Simulation summary

## Sc2CuAl3 (Cm)
MACE-MPA-0 (machine-learned potential) results
isotropic shear modulus μ (Hill approximation): 57.57 GPa
Hill-averaged Young's modulus: 139.1 GPa
Poisson's ratio (Voigt–Reuss–Hill average): 0.208
longitudinal acoustic velocity (polycrystalline average): 6.523 km s⁻¹
transverse sound velocity v_t of the polycrystalline aggregate: 3.962 km s⁻¹
Debye characteristic temperature from elastic data: 500.2 K

## Ba2La4O7S (R3m), (0001)-plane biaxial strain: +4.5%
GGA-PBEsol results
lowest optical phonon frequency at Γ (imaginary shown as negative): 53.34 1/cm

## Cd3ZnSTe3 (P3m1)
BEEF-vdW results
remark: doubtful: the gap is so narrow that the bands may be inverted
hole effective mass m_h* harmonically averaged over directions: 0.139 m_e

## Ba2CuO3 (Immm)
r²SCAN results
lattice parameter a: 3.801 Å
lattice constant b: 4.117 Å
lattice constant c: 13.05 Å
crystal density: 6.281 g/cm^3
⟨d_NN⟩: 2.195 Å
d_min(O–first shell): 1.914 Å

## AuCa2Co3 (R-3m), (10-10)-plane biaxial strain: -1%
HISS results
remark: doubtful
strain energy: 1.599 meV atom⁻¹
half-trace of the in-plane stress tensor (compression negative): -1.272 GPa

## Cu2InPd2Sn (I4mm)
HSE06 results
bulk modulus B_0: 113 GPa

## LiMgP (R-3m)
PET-OMAD-S+D3(BJ) (machine-learned potential) results
E_f: -0.8 eV per atom

## AgCaSi2Zn (I-4m2), (001)-plane biaxial strain: +3%
r²SCAN results
average volume per atom: 19 Å³/atom

## SnGe3Se2Te2 (Cm)
r²SCAN results
remark: without LO-TO splitting
highest optical phonon frequency at Γ: 189 1/cm

## Ga2HfN2V3 (P3m1)
SevenNet-0 (machine-learned potential) results
remark: without LO-TO splitting
highest optical phonon frequency at Γ: 472 1/cm

## ordered MgS0.25Te0.75 (R3m)
N12 results
remark: doubtful: it includes the strain energy of another functional's geometry
E_f: -0.7 eV per atom

## copper germanium telluride (Imm2), uniaxial [001] strain of -2.25%
r²SCAN results
density of electronic states g(E) within roughly 0.2 eV on either side of the Fermi level: 0.165 states/eV per atom
strain energy: 1.723 meV atom⁻¹
longitudinal stress in uniaxial tension (+) or compression (−): -0.870 GPa

## Ba3Lu4O9 (R-3)
MACE-MPA-0 (machine-learned potential) results
remark: without LO-TO splitting
highest optical phonon frequency at Γ: 658 1/cm

## Ni2AuSi (P4/mmm)
HSE06 results
C13: 190.9 GPa
C33: 241.9 GPa
C44: 103.2 GPa
Poisson's ratio (Voigt–Reuss–Hill average): 0.377
longitudinal acoustic velocity (polycrystalline average): 4.856 km s⁻¹
transverse sound velocity v_t of the polycrystalline aggregate: 2.161 km s⁻¹

## Ga2Al2As3Sb (C2), -3% biaxial strain in the (001) plane, other dimensions held
HSE06 results
calculated electronic band gap: 1.5 eV

## As2Ga2NbTi (P4mm)
LDA results
E_f: -0.5 eV per atom

## muriate of potash
LDA results
remark: without LO-TO splitting
highest optical phonon frequency at Γ: 163 1/cm
observed: highest zone-centre phonon = 145.4 cm⁻¹

## PRhSr (P6_3/mmc)
vdW-DF3-opt2 results
density of electronic states g(E) within roughly 0.2 eV on either side of the Fermi level: 0.861 states/eV per atom

## cuprite red copper oxide
PET-OMat-S+D3(BJ) (machine-learned potential) results
lowest optical phonon frequency at Γ (imaginary shown as negative): 50.85 1/cm

## SrPtP (P-6m2)
HSE06 results
average volume per atom: 22 Å³/atom

## GeK2MgO4 (I-4)
r²SCAN results
E_f: -2.2 eV per atom

## NaRhSe2 (R-3m)
r²SCAN results
conduction-band effective mass: 0.31 m_e

## BaZnIn3 (I-4m2)
r²SCAN results
average volume per atom: 28 Å³/atom

## Ag2BeGeS4 (I-4), strained +1.12% in shear between [110] and [001]
r²SCAN results
remark: without LO-TO splitting
highest optical phonon frequency at Γ: 513 1/cm